Measurements on Mn4N (Pm-3m) at ambient pressure find a volume of 11.57 Å³/atom (diffraction). At the HSE03 level, antiperovskite Mn4N (Pm-3m) (at 3 GPa) shows a volume of 13 Å³ per atom.
As measured, SnSe2 (P-3m1) at ambient pressure has a volume of 25.74 Å³/atom (diffraction). According to LDA, 1T-tin diselenide (at 2 GPa) has a volume of 23 Å³ per atom.
At the MS2 level, IrAlS (Pmn21) shows a volume of 16 Å³ per atom.
At the r²SCAN+SOC level, Sc2Se (I4/mmm) shows a volume of 19 Å³ per atom.